DFT results

- ZrSe2 (zirconium diselenide) in P63mc, #186: HSE06+D3 theoretical smallest direct gap 1.853 eV, hole mass (harmonic mean over directions) 0.284 m_e [lab value: ZrSe2 (P-3m1): smallest direct gap = 1.61 eV]
- β-magnesium silicide, Zr substituting for Mg, 3.85% Zr-doped: PBEsol (remark: doubtful: the cells may be in different spin or electronic states, so their differences needn't come from the stated change) theoretical widest gap near the Fermi level 0.409 eV [lab value: undoped Mg2Si (antifluorite, Fm-3m): band gap = 0.77 eV (0 K)]
- (110) ZnCu2Au surface in Pmm2, #25, 8.7 Å thin film: PBEsol surface energy 1.2 J/m²
- Sn2Mg8Se5STe4 in Pm, #6: r²SCAN energy of formation -1.0 eV per atom
- awaruite (FeNi3), Sn substituting for Ni, 1 out of 24: PBEsol density of states within about 0.4 eV of the Fermi level 0.945 states/eV per atom, spin polarisation near the Fermi level -61.49 %, net spin moment of the cell 36.75 μB, largest spin moment on one atom 2.899 μB
- WAs2 (tungsten diarsenide) in C2/m, #12, Te substituting for As (6-fold site), 1 out of 24: LAK density of states within about 0.4 eV of the Fermi level 0.379 states/eV per atom
- LaUW2B8 in Amm2: r²SCAN net moment 0.2 μB per atom
- Ru5AuGa6 in Immm, (001) surface, 6.4 Å film: r²SCAN work function 4.8 eV
- Rb2LiCdF6 in Fm-3m, neutral Rb interstitial, 40-atom cell, from the pure elements: PBEsol defect formation energy -1.6 eV
- Ga8P7As in Fmm2, #42: r²SCAN lattice constant a 7.753 Å, lattice constant b 15.49 Å, lattice constant c 10.95 Å
- (11-20) ZnCs4As2 surface in R-3m, #166, 15.4 Å thin film: HSE06 surface energy 0.2 J/m²
- (110) AlCo2Mn surface in Fm-3m, #225, 8.0 Å thin film: PBEsol net moment 1.0 μB per atom